First-principles data

- lithium silicofluoride (space group No. 150): r²SCAN+rVV10 bulk modulus B 58 GPa
- Nb4NiGe (space group P4/mcc): r²SCAN total magnetic moment per atom 0.0 Bohr magnetons per atom
- YCuS2 (space group No. 160): r²SCAN formation enthalpy -1.5 eV/atom
- hafnium lead carbide MAX phase: r²SCAN total magnetic moment per atom 0.0 Bohr magnetons per atom
- YAgCdP2 (space group No. 156): BEEF-vdW formation enthalpy -0.6 eV/atom
- L12 HfAl3 (space group Pm-3m): PBEsol, at 300 K with vibrations PBEsol volume at 300 K including vibrational effects 16.87 Å³ per atom
- ThPt2Si2 (space group No. 129): r²SCAN, from the Fermi surface ⟨ħω_p⟩ 4.06 eV
- cubic tripotassium hexafluoroaluminate: r²SCAN formation enthalpy -3.4 eV/atom [lab value: K3AlF6 (I41/a): formation enthalpy = -3358.1 kJ/mol]
- Tl2HgSnTe4 (space group No. 121): HSE calculated band gap E_g 0.5 eV
- wurtzite-stannite copper magnesium tin sulfide: HSE calculated minimum vertical gap between the valence and conduction bands 1.54 eV [lab value: Cu2MgSnS4 (I-42m): band gap = 1.6 eV]
- trigonal rubidium hexafluorogermanate, gap: HSE06, wavelength: 589, thickness: 500: r²SCAN with independent particles and HSE06's gap, at 589 nm index of refraction at λ = 589 nm (if hν is below the direct bandgap) 1.45, Δn at 589 nm (for hν < direct E_g) 0.010
- loellingite iron diarsenide: r²SCAN crystal density 7.59 g/cc, energy above the lowest-energy combination of other phases -43 meV atom⁻¹, cohesion energy 3.60 eV/atom [lab value: density = 7.4 g/cm³ (loellingite)]
- Cs2PbF6 (space group No. 164): r²SCAN, of the electrons alone, at long wavelengths refractive index n 1.531, n_max − n_min 0.025
- titanium tin carbide MAX phase: GGA-PBEsol ρ(300 K) 13 μΩ·cm
- Li2MgSiS4 (space group Pmn21): derived from HSE06 and from r²SCAN's bands fitted to HSE06's (with spin-orbit coupling) bandgap calculated with spin–orbit coupling (SOC) 4.49 eV
- TlLuSe2 (space group R-3m): r²SCAN+rVV10 total magnetic moment per atom 0.0 Bohr magnetons per atom
- TlLaSe2 (space group No. 166): r²SCAN+rVV10 crystal density 6.55 g/cc, energy above the lowest-energy combination of other phases -7 meV atom⁻¹, cohesion energy 4.63 eV/atom
- SrZnIn3 (space group No. 107): r²SCAN calculated band gap E_g 0.0 eV
- actinium dihydride (space group No. 225): linear response in r²SCAN EPC constant λ 0.26
- caesium hexafluorogermanate (space group No. 164): r²SCAN cell volume per atom 18 Å³ per atom [lab value: Cs2GeF6 (Fm-3m): volume = 20.18 Å³/atom (diffraction)]
- rubidium triiodoplumbate (space group No. 63): r²SCAN+rVV10 total magnetic moment per atom 0.0 Bohr magnetons per atom
- NaTaN2 (space group No. 166): DD-r²SCANH with spin-orbit coupling DD-r2SCANH minimum direct gap minus fundamental gap 0.61 eV
- L12 LuAl3: r²SCAN crystal density 5.91 g/cc, energy above the lowest-energy combination of other phases -42 meV atom⁻¹, cohesion energy 4.23 eV/atom, electronic density of states at the Fermi level N(E_F) 0.28 per eV per atom
- Li2TiF6 (space group P42/mnm): r²SCAN+rVV10 crystal density 3.13 g/cc, energy above the lowest-energy combination of other phases -60 meV atom⁻¹, cohesion energy 5.04 eV/atom